Crystal & Space group & Functional & Remark & Result & expt. \\
\hline
Mg₂CdZnO₄ & I-42m, tetragonal & r²SCAN & - & shear modulus μ 38 GPa; Young's modulus of elasticity 102 GPa & - \\
YbAuIn & P-62m, hexagonal & r²SCAN & - & formation energy per atom -0.80 eV per atom & - \\
CuGeO3 & R-3 & r2SCAN+U & - & magnetic moment 0.00 μB per atom & - \\
α-AgGaO₂ & - & r²SCAN & - & density ρ 7.27 g/cm^3; energy above the lowest-energy combination of other phases -63 meV/atom; atomisation energy per atom 4.27 eV per atom & - \\
α-KNO₃(201) & - & r2SCAN+rVV10 & - & specific surface energy 0.25 J/m^2 & - \\
ZnBe₂Se₃ & Cc, monoclinic & r²SCAN & - & density ρ 4.69 g/cm^3; energy above the lowest-energy combination of other phases 13 meV/atom; atomisation energy per atom 3.67 eV per atom & - \\
Sc₄Os₇Ge₆ & Im-3m, cubic & PBEsol & - & B_0 206 GPa & - \\
SrYPd & P21/c & r2SCAN, for the best-conducting or the mean polarisation & above a zero of ε1 at 6.64 eV that is too damped to count & ħω_p of the lowest plasmon (most conductive polarisation or polarisation average) 9.72 eV & - \\
Ga₄TeSe₃ & P6₃mc, hexagonal & r2SCAN+rVV10 & - & lattice thermal conductivity along the most conductive direction at 300 K (BTE, r2SCAN) 17.88 W m⁻¹ K⁻¹ & - \\
Ti₃Re₂Cd & P4/mmm, tetragonal & rev-vdW-DF2 & - & magnetic moment 0.00 μB per atom & - \\
HfVSi & P4/nmm, tetragonal & the Boltzmann equation for a metal (on r2SCAN's electron-phonon coupling, with PBEsol's spin-orbit correction) & - & r2SCAN electron mean free path at 300 K, including any spin-orbit correction 11.5 nm; phonon-limited electrical resistivity at 300 K (r2SCAN, including any spin-orbit correction) 15.45 μΩ·cm; electrical resistivity of a square nanowire 8 nm wide at 300 K (r2SCAN, with any SOC correction) 31.3 μΩ·cm; electron Drude lifetime τ_D at T = 300 K from r2SCAN, with spin–orbit correction if any 22.7 fs; resistivity anisotropy ρ_max/ρ_min 2.33; phonon-limited resistivity along the most conductive direction at 300 K 12.51 μΩ·cm & - \\
willemite-type Zn₂GeO₄ & - & HSE06 & - & theoretical band gap 4.07 eV & band gap 4.9 eV (300 K) \\
Sb₂S₃ & R-3m, rhombohedral & HSE06+D3 & - & mean atomic volume 23.0 A^3/atom & Sb2S3 (Pnma): volume 24.22 Å³/atom (128 K, diffraction) \\
tetragonal ZrOS & - & r2SCAN+rVV10 & - & a-axis lattice thermal conductivity at 300 K (r2SCAN, phonon BTE) 20.90 W m⁻¹ K⁻¹; κ_ph(300 K) parallel to b from the Peierls–Boltzmann equation at the r²SCAN level 20.90 W m⁻¹ K⁻¹; phonon thermal conductivity along the c axis at 300 K from r2SCAN Boltzmann transport calculations 11.82 W m⁻¹ K⁻¹; phonon mean free path at 50% cumulative lattice thermal conductivity at 300 K (BTE, r2SCAN) 20.4 nm; isotropic average of the lattice thermal conductivity tensor at 300 K without isotopic disorder (phonon Boltzmann equation, r2SCAN meta-GGA) 18.38 W m⁻¹ K⁻¹; four-phonon contribution to the total scattering rate of heat-carrying phonons at 300 K (BTE, r2SCAN) 3.4 % & - \\
Al2SbP & I-42d & r2SCAN+rVV10 & - & lattice thermal conductivity along the most conductive direction at 300 K (BTE, r2SCAN) 32.55 W m⁻¹ K⁻¹ & - \\
cubic pyrochlore Ca₂Nb₂O₇(311) & - & r²SCAN & - & specific surface energy 1.46 J/m^2 & - \\